Computed values

GW (G0W0 from PBE) gives aluminum phosphide (space group P6$_3$mc, #186) (on the lattice of AlAs) a computed bandgap energy of 2.82 eV. In the lab, unstrained AlP (zincblende, F-43m) shows a band gap of 2.45 eV (298 K, indirect).
mBJ predicts that ordered AlP$_{0.6}$As$_{0.4}$ (space group I$\bar{4}$m2, #119) has a computed bandgap energy of 2.22 eV.
HSE06@PBE gives high tridymite (silica) (-0.8% uniaxial strain along [0001]) a computed bandgap energy of 7.18 eV. In the lab, unstrained SiO2 (phase not stated) shows a band gap of 9.0 eV (indirect).
PBEsol gives a two-dimensional crystal of TiPbCl$_3$I$_3$ (-1.6% biaxial strain in its plane) a computed bandgap energy of 1.23 eV.
LDA gives ordered Hf$_{0.5}$Ti$_{0.5}$N (space group Pmmn, #59) (at 1.5 GPa) a computed bandgap energy of 0.00 eV.
PBEsol gives a two-dimensional crystal of ordered CrI$_{0.5}$Br$_{2.5}$ a computed bandgap energy of 1.42 eV.
PBE predicts that B2 FeCo (at 10 GPa) has a computed bandgap energy of 0.00 eV. Experimentally, FeCo (phase not stated) at ambient pressure has a band gap of 0 eV (metallic, no gap).
AM05 gives PbCs$_2$O$_3$ (space group Cmc2$_1$, #36) a computed bandgap energy of 1.40 eV.
HSE06@PBE gives ordered Cd$_{0.5}$Mg$_{0.5}$Te (space group P3m1, #156) (+1.6% biaxial strain in the (0001) plane, other dimensions held) a computed bandgap energy of 2.00 eV.
PBE+SOC predicts that Si2GeC (space group P3m1) has a computed bandgap energy of 0.00 eV.
optB88-vdW predicts that GePtS$_2$Se$_2$ (space group P3m1, #156) has a computed bandgap energy of 0.00 eV.
PBE0@PBE gives AlB$_5$N$_4$P$_2$ (space group Cm, #8) a computed bandgap energy of 2.12 eV.
PBEsol predicts that SnZnH$_6$ (space group Imma, #74) (remark: doubtful: the gap is so narrow that the bands may be crossed or inverted) has a computed bandgap energy of 0.04 eV.
HSE06 gives a two-dimensional crystal of lead(II) oxide a computed bandgap energy of 3.52 eV.
PBE predicts that clinopyroxene magnesium metagermanate (at 3 GPa) has a computed bandgap energy of 2.50 eV. When MgGeO3 (Pbca) at ambient pressure is measured, the optical gap is 5.68 eV (polycrystal, 295 K, diffuse reflectance).
mBJ predicts that cuprous oxide (space group Pn$\bar{3}$m, #224) (+1.2% biaxial strain in the (001) plane) has a computed bandgap energy of 0.80 eV. When unstrained Cu2O (Pn-3m) is measured, the band gap is 2.2 eV (direct).
GW (G0W0 from PBE) gives gallium nitride a computed bandgap energy of 3.12 eV. As measured, it has a band gap of 3.45 eV (wurtzite, 298 K).
HSE06@PBE predicts that Sr2ZrSnO6 (space group I4/m) has a computed bandgap energy of 6.04 eV.
rVV10 predicts that PbScPBr$_2$ (space group P$\bar{6}$m2, #187) (at 3 GPa) has a computed bandgap energy of 0.57 eV.
GW (G0W0 from PBE) predicts that barium zinc tungstate (space group Fm$\bar{3}$m, #225) has a computed bandgap energy of 4.38 eV.
PBE gives ZnNi$_2$Mn (space group Pmmm, #47) (+3% shear strain between [010] and [100]) a computed bandgap energy of 0.00 eV.
r²SCAN predicts that cubic rubidium hexafluoromanganate(IV) has a computed bandgap energy of 3.58 eV.
HSE06@PBE predicts that ordered Ga$_{0.5}$Al$_{0.5}$N (space group P3m1, #156) (-1% biaxial strain in the (0001) plane) has a computed bandgap energy of 3.90 eV.
r2SCANh predicts that ordered Zr$_{0.25}$Ti$_{0.75}$O$_2$ (space group C2/m, #12) has a computed bandgap energy of 3.21 eV.